Simulation summary

MnFe2Ni3 (Pmmm, No. 47) (ε_biax = -1.2% in the (100) plane) was studied in MEAM (force field), where its E_strained − E_unstrained equals 3.390 meV atom⁻¹ and its avg. in-plane stress (+ = tension) equals -3.974 GPa.

Within PBE, Bi2SiO5 (Cmc2_1, No. 36) is found to have a unit-cell parameter a of 15.45 Å, a cell length b of 5.565 Å, a length of lattice vector c of 5.416 Å, a ρ of 7.506 g/cm^3 and a mean nearest-neighbour (NN) spacing of 1.914 Å. Experimentally, it has a = 15.19, c = 5.314 Å (on the paper's own axes).

SrMnCoAs2 (I-4m2) was studied in RPBE (remark: doubtful), where its magnetic moment equals 0.26 Bohr magnetons per atom.

diopside (CaMgSi2O6) (C2/c) (-2% biaxial strain in the (001) plane) was studied in PBEsol, where its conduction-band effective mass equals 0.44 mₑ.

Within SevenNet-0 (machine-learned potential), MgCuZn (Imma, No. 74) (+1% axial strain in the [100] direction) is found to have an E_strained − E_unstrained of 0.249 meV atom⁻¹ and a stress along the uniaxial loading direction (positive for tension) of 0.510 GPa.

Within WC, AuO2 (Fd-3m) (remark: doubtful) is found to have a D(E) averaged from about 0.4 eV below to about 0.4 eV above E_F of 0.975 states/eV per atom.

Within PBEsol, LaInN2 (P4/mmm, No. 123) (at 12 gigapascals) is found to have an atomic volume of 14.6 Å3/atom.

Within SevenNet-l3i5 (machine-learned potential), CrS2 (Pnnm) (remark: doubtful: it relaxed to a cell whose proportions differ from the given one's by over 8%) is found to have an atomic volume of 15.6 Å3/atom.

rock salt ZnO (ε_biax = +4.5% in the (001) plane) was studied in GW (G₀W₀@PBE), where its computed bandgap equals 1.61 eV. Measurements on unstrained ZnO (hexagonal) find a band gap of 3.44 eV (direct, at low temperature).

Within PET-OMAD-S (machine-learned potential), Ti3InN4 (Pm-3m, No. 221) (remark: without LO-TO splitting) is found to have a highest phonon wavenumber at q = 0 (without LO–TO splitting) of 643 cm^-1.

Within PET-OMat-S (machine-learned potential), Ga3AlAs4 (P-4m2) (+1% biaxial strain in the (001) plane) is found to have an atomic volume of 24.0 Å3/atom.

Within HSE06@PBE, BaIn2P2 (P6_3/mmc, No. 194) is found to have a computed direct gap E_g,dir of 0.744 eV.

Within r2SCAN, SrPb3 (Pm-3m, No. 221) (ε_biax = +1% in the (111) plane) is found to have a D(E) averaged from about 0.2 eV below to about 0.2 eV above E_F of 0.346 states/eV per atom, an E_strained − E_unstrained of 1.405 meV atom⁻¹ and an avg. in-plane stress (+ = tension) of 0.743 GPa.

BaCaF4 (R-3m, No. 166) (ε_biax = -1% in the (0001) plane) was studied in PBE, where its relative change in the (0001) interplanar spacing equals 0.915 %.

Within SevenNet-l3i5 (machine-learned potential), CdZn3S4 (Amm2, No. 38) is found to have an atomic volume of 22.7 Å3/atom.

Within PET-OMat-S (machine-learned potential), TiMoN2 (P-3m1, No. 164) is found to have an incompressibility of 299 GPa.